Compound & Space group & Case & measured & Functional & Remark & Result \\
\hline
PbGe3 & C2/m & - & - & PBEsol & - & mean bond length between the Pb site and its 4 nearest neighbours 2.724 angstrom \\
CdI2-type MgBr₂ & P3̄m1, no. 164 & (0001) plane strained biaxially by +1% & unstrained MgBr2 (P-3m1): band gap 8.2 eV & GW (G0W0@PBE) & - & theoretical band gap 6.30 eV \\
Hg₃S₂Se & P3m1, no. 156 & pressure: 4 GPa & - & TASK & - & theoretical band gap 0.20 eV \\
ZnPb & P6̄m2, no. 187 & - & - & revTPSS & - & density of states within about 0.2 eV of the Fermi energy 0.386 states/eV per atom \\
ZrSnSi₂O₈ & Immm, no. 71 & (001) plane strained biaxially by -3% & - & PBEsol & - & volume per atom 9.6 A^3/atom \\
Sb₂SiO₅ & Cmc2₁, no. 36 & - & - & HSE06@PBE & - & theoretical band gap 3.70 eV \\
LiAsCr₄O₈ & I4̄m2, no. 119 & (001) plane strained biaxially by -1% & - & PBEsol & - & volume per atom 10.3 A^3/atom \\
Ba2TiSnO6 & P4/mmm & +2% biaxial strain in the (100) plane, other dimensions held & - & PET-OMat-S+D3(BJ) (machine-learned potential) & - & strain energy 11.97 meV atom⁻¹; average in-plane stress (tensile positive) 6.690 GPa \\
NbMn₂Al & Fm3̄m, no. 225 & +1% biaxial strain in (001), no Poisson relaxation & - & PBE & - & mean NN distance 2.614 angstrom; minimum distance from Nb to its nearest neighbors 2.614 angstrom; longest center-to-vertex distance in the Nb coordination polyhedron 2.614 angstrom \\
TiTa₃Co₈ & P3m1, no. 156 & under uniaxial strain of -1.5% in the [0001] direction & - & LDA & - & volume per atom 11.7 A^3/atom \\
Li₄ReO₄ & I4/m, no. 87 & - & - & CHGNet 0.3.0 (machine-learned potential) & doubtful: it relaxed to a cell whose proportions differ from the given one's by over 8%; without LO-TO splitting & top zone-centre optical mode 788 cm-1 \\
Al₇Ga₂P₃As₆ & Cm, no. 8 & under uniaxial strain of -4.5% in the [100] direction & - & PBEsol & - & hole conductivity effective mass (directional harmonic mean) 0.237 m0; strain energy 15.94 meV atom⁻¹; applied uniaxial stress (σ > 0 for tension) -4.985 GPa \\
TiVGe₄ & F222, no. 22 & (001) plane strained biaxially by -2.4% & - & PBEsol & - & unit-cell edge length a 4.787 angstrom; lattice parameter b 8.215 angstrom; lattice parameter c 8.761 angstrom; density ρ 7.507 g/cm3; mean NN distance 2.586 angstrom; minimum distance from V to its nearest neighbors 2.592 angstrom \\
PbHf₃Se₈ & Cmmm, no. 65 & +1.5% strain along [010], no Poisson relaxation & - & SevenNet-l3i5 (machine-learned potential) & - & strain energy 1.822 meV atom⁻¹; applied uniaxial stress (σ > 0 for tension) 1.347 GPa \\
tetragonal Cu₂CdGeSe₄ & - & (001) plane strained biaxially by -1.2% & unstrained Cu2CdGeSe4 (tetragonal stannite, I-42m): band gap 1.2 eV (single crystal, 300 K, optical absorption) & LDA & - & theoretical band gap 0.00 eV \\
BaTe2 & I4/mcm & - & - & r²SCAN & without LO-TO splitting & top zone-centre optical mode 179 cm-1 \\
PbZnSe₂ & R3̄m, no. 166 & pressure: 1 GPa & - & SCAN & - & density of states within about 0.2 eV of the Fermi energy 0.031 states/eV per atom \\
Si2CGe & R3m & -1.5% uniaxial strain along [0001] & - & PET-OMat-S (machine-learned potential) & - & strain energy 1.996 meV atom⁻¹; applied uniaxial stress (σ > 0 for tension) -2.724 GPa \\
YLuAl2O6 & I-42m & - & - & PBE & - & density ρ 6.729 g/cm3; mean NN distance 1.973 angstrom; unit-cell edge length a 5.236 angstrom; lattice parameter c 7.450 angstrom; mean bond length between the Y site and its 12 nearest neighbours 2.639 angstrom \\
Mg₂AsBr & R3m, no. 160 & pressure: 6 GPa & - & PBE & - & theoretical minimum vertical band gap 0.302 eV \\
TaMoP2Cl2 & P-6m2 & at 1 GPa & - & PBE+D3(BJ) & - & volume per atom 17.0 A^3/atom \\
MgVPCl & P4/mmm, no. 123 & - & - & PBE & - & volume per atom 17.7 A^3/atom \\
Li₂Fe₃TeO₈ & P6₃mc, no. 186 & - & - & PBEsol & - & density of states within about 0.4 eV of the Fermi energy 0.558 states/eV per atom; DOS spin polarization near EF -31.06 %; largest local spin magnetic moment μ_spin 3.524 μB \\
K₂MgC₂O₆ & R3̄m, no. 166 & - & - & PBEsol & - & formation energy from the elements -1.97 eV/atom \\